Computed values

PET-OMat-S+D3(BJ) (machine-learned potential) run on HfGe₂Si₃N₈ [R3̄m] finished: average volume per atom = 9.7 Å³ per atom
vdW-DF3-opt1 run on Ag₃NbS₂TeSe [Cm], (001) biaxial strain, ε = +1% finished: average volume per atom = 28.1 Å³ per atom
MACE-MPA-0 (machine-learned potential) run on Ca₂RhAgGa [Imm2] finished: average volume per atom = 22.6 Å³ per atom
LDA run on Ge3Si2C [I-4m2], at 10 GPa finished: average volume per atom = 16.3 Å³ per atom
HSE06 run on FeMn [Pm-3m] (remark: doubtful) finished: average volume per atom = 14.9 Å³ per atom
r²SCAN run on Ta₂W₃Ge [R3̄m] finished: average volume per atom = 16.7 Å³ per atom
HSE06 run on Ca₂PtAu₅Al₄ [Cmmm] finished: average volume per atom = 19.2 Å³ per atom
PET-OMAD-S (machine-learned potential) run on Ca₄PbTe₅ [I4/mmm], at 0.5 gigapascals finished: average volume per atom = 31.3 Å³ per atom
SevenNet-0 (machine-learned potential) run on SrCO₃ [Imm2] finished: average volume per atom = 14.3 Å³ per atom [lab value: SrCO3 (Pnma): volume 12.95 Å³/atom (diffraction)]
HSE06 run on W₃Zn₂CdGe₆ [Fmmm] finished: average volume per atom = 16.0 Å³ per atom
r²SCAN run on NaTlCdSe2 [C2/m] finished: average volume per atom = 28.8 Å³ per atom
PET-OMAD-S (machine-learned potential) run on Cu2InBSe4 [I-4] finished: average volume per atom = 20.2 Å³ per atom
PBEsol run on VSb₂ [I4/mcm], (110) biaxial strain, ε = -2% finished: average volume per atom = 18.9 Å³ per atom [lab value: unstrained VSb2 (I4/mcm): volume 20.18 Å³/atom (293 K, diffraction)]
r²SCAN run on TaW₂Mo [Immm] finished: average volume per atom = 16.3 Å³ per atom
HSE06 run on SrZnPtO4 [P2/m] finished: average volume per atom = 13.8 Å³ per atom
LDA run on Ca₂MgIn₃Zn₄ [C222] finished: average volume per atom = 20.9 Å³ per atom
PBEsol run on Ca₆SiGeO₂ [Fm3̄m] finished: average volume per atom = 20.4 Å³ per atom
r²SCAN run on InGa2AlSb4 [C2/m] finished: average volume per atom = 25.0 Å³ per atom
r2SCAN+rVV10 run on Cs₂CoS₂F [P3̄m1] finished: average volume per atom = 21.7 Å³ per atom
optPBE-vdW run on MgIr₃ [Imm2], at 12 gigapascals finished: average volume per atom = 14.2 Å³ per atom
PBEsol run on Na₂TaBiO₆ [R3], (0001) biaxial strain, ε = -0.8% finished: average volume per atom = 12.4 Å³ per atom
PBEsol run on Al₇P₂As₃Bi₂ [R3m] finished: average volume per atom = 24.4 Å³ per atom
HSE06 run on CuSc2O [R3m] finished: average volume per atom = 14.8 Å³ per atom
LDA run on GaBr2 [C2/m] (remark: doubtful: it relaxed to a cell whose proportions differ from the given one's by over 8%) finished: average volume per atom = 29.5 Å³ per atom